Computed values

According to HSE06, Ag15Ge2P15N32 (P1) has a volume of 11 Å³/atom.

According to r2SCAN, the chromium selenide Cr8Se13 (P3) has a volume of 20 Å³/atom.

According to r2SCAN, the lutetium gold oxide Lu3AuO6 (P-1) has a volume of 13 Å³/atom.

According to r2SCAN, FeCoGa6 intermetallic (Cmmm) has a volume of 15 Å³/atom.

According to r2SCAN, Fe3Sn intermetallic (Pm-3m) has a volume of 14 Å³/atom. When Fe3Sn (P63/mmc) is measured, the volume is 13.98 Å³/atom (diffraction).

According to r²SCAN+rVV10, Ca3Al2F12 (Ia-3d) has a volume of 12 Å³/atom.

According to optB86b-vdW, Al7Ge13Si4Te8 (P3m1) has a volume of 28 Å³/atom.

At the r2SCAN level, Co3Pt intermetallic (P21/m) shows a volume of 12 Å³/atom.

According to r2SCAN, the silver gallium oxide Ag2GaO3 (C2/m) has a volume of 12 Å³/atom.

At the r²SCAN+rVV10 level, LaPtGa intermetallic (Pnma) shows a volume of 21 Å³/atom.

At the r2SCAN level, LiBaMgAlSiN4 (I-4) shows a volume of 12 Å³/atom.

According to r²SCAN+U, the aluminum vanadium oxide Al2VO4 (Imma) has a volume of 10 Å³/atom.

According to r2SCAN, CeNiGa intermetallic (Pnma) has a volume of 18 Å³/atom.

At the HSE06 level, the lanthanum yttrium indium oxide LaY2In3O9 (P63cm) shows a volume of 14 Å³/atom.

At the r²SCAN+rVV10 level, Hg3ZnTe4 (I-42m) shows a volume of 33 Å³/atom.

According to r2SCAN, NaSr7Ir4Ta4O24 (P1) has a volume of 12 Å³/atom.